Calculated properties

We ran PET-OMAD-S (machine-learned potential) on tetragonal Zn$_{2}$STe (P-4m2) and found that its atomic volume is 23.4 Å³ per atom.
When a neutral Co vacancy defect in tetragonal CoTiZrSi$_{2}$ (I-4m2) (calculated in a cell of 25 atoms) is calculated with DFT-r2SCAN, the density of states N(E) averaged over approximately E$_{F}$ ± 0.4 eV is 0.791 states/eV per atom.
We ran HSE06@PBE on a neutral Se vacancy (site 1 of 2) in Cd2SSe (P3m1) (32-atom cell) (remark: doubtful) and found that its calculated maximum gap around the Fermi energy is 1.939 eV.
When a sheet of HfPtSe2Te2 is calculated with DFT-PBE (remark: doubtful: the cells may differ in a second way, such as a distortion that only some of them made, so their differences needn't come from the stated change), the CBM depth below vacuum is 4.39 eV.
We ran vdW-DF-C09 on InN (F-43m) (remark: doubtful) and found that its G$_{VRH}$ is 46.21 GPa, its Young's modulus (Voigt–Reuss–Hill average) is 123.2 GPa, its elastic constant C$_{11}$ is 154.0 GPa, its elastic constant C$_{12}$ is 108.2 GPa, its elastic constant C$_{44}$ is 73.73 GPa and its isotropic Poisson ratio (VRH) is 0.334.
When orthorhombic ZrSiN$_{2}$F$_{2}$ (Fdd2) is calculated with SevenNet-l3i5 (machine-learned potential) (remark: without LO-TO splitting), the highest optical phonon frequency at Γ is 1026 cm^-1.
We ran SevenNet-0+D3(BJ) (machine-learned potential) on a free-standing 2D crystal of rhombohedral gallium(II) sulfide (R-3m) (3-layer slab) and found that its cleaving energy is 0.29 J/m².
We ran PBE0@PBE on a film, in (11-20) orientation, of cesium magnesium chloride (slab thickness of about 7 Å, indexed in the ordered cell, Cl atoms nearest the surface replaced with I) and found that its CBM depth below vacuum is 1.92 eV.
We ran DFT-r2SCAN on monoclinic Li$_{3}$PSe$_{3}$S (Cm) and found that its atomic volume is 22.1 Å³ per atom.
When an orthorhombic SnGeN$_{2}$(0 1 0) slab (Ima2) (11.5 Å thin film) is calculated with PET-OMAD-S (machine-learned potential), the surface energy is 1.15 J/m².
We ran SCAN on the (0001) surface of ilmenite-type MgSnO3 (R-3) (18.8 Å film) (remark: doubtful: it includes the strain energy of another functional's geometry) and found that its surface energy is 1.07 J/m².
We ran PET-OMAD-S (machine-learned potential) on Mg substituting for Zn in Ta6NiZn (Pm-3) (1 in 4) and found that its substitution energy E$_{sub}$ is 0.99 eV.
When rhombohedral Mo$_{3}$NbTa (R3m) is calculated with DFT-PBE, the elastic constant C$_{33}$ is 311.7 GPa, the elastic constant C$_{44}$ is 108.6 GPa, the isotropic Poisson ratio (VRH) is 0.324, the longitudinal wave speed c$_{L}$ in a polycrystal is 5.612 km s⁻¹, the polycrystalline transverse sound velocity is 2.866 km s⁻¹ and the Debye temperature from elastic constants is 374.3 K.
When In0.25Ga0.75N (alloy, wurtzite, P63mc) is measured, the band gap is 2.71 eV (film, spectroscopic ellipsometry). We ran r²SCAN+D3(BJ) on a monoclinic Ga$_{3}$InN$_{4}$(0 1 0) slab (Cm) (6.5 Å thin film) and found that its calculated E$_{g}$ (direct) is 1.672 eV.
When a neutral C vacancy defect (site 2 of 3) in monoclinic Si$_{5}$C$_{3}$ (Pm) (calculated in a cell of 32 atoms) is calculated with DFT-PBEsol, the average outward displacement of the defect's nearest neighbors is -0.161 Å and the maximum displacement of a host atom from its unrelaxed position is 1.031 Å.
We ran DFT (LDA) on trigonal Li$_{5}$NaSb$_{2}$ (P3m1) and found that its longitudinal wave speed c$_{L}$ in a polycrystal is 4.415 km s⁻¹, its polycrystalline transverse sound velocity is 2.741 km s⁻¹ and its Debye temperature from elastic constants is 331.3 K.